First-principles data

When Si5GeSb8 (Pm) (ε_[100] = +1%, uniaxial) is calculated with PBEsol, the volume is 31.7 Å³/atom.
When CoIrSi2 (P21) is calculated with PBE, the volume is 12.3 Å³/atom.
When half-Heusler ScAuSn (F-43m) is calculated with PBEsol, the volume is 22.1 Å³/atom. Measurements on ScAuSn (F-43m) find a volume of 22.04 Å³/atom (diffraction).
When In2SeS (Pmn21) is calculated with PBE, the volume is 27.4 Å³/atom.
When Ta5HfC3Si3 (Cm) (-1% biaxial strain in the (001) plane) is calculated with PBEsol, the volume is 13.8 Å³/atom.
When cubic RbCdF3 (Pm-3m) is calculated with vdW-DF, the volume is 18.8 Å³/atom.
We ran PBE on ZrSi2N4 (Cc) and found that its volume is 11.0 Å³/atom.
We ran r2SCAN on In3As2Sb (P3m1) (ε_[11-20] = +0.75%, uniaxial) and found that its volume is 30.8 Å³/atom.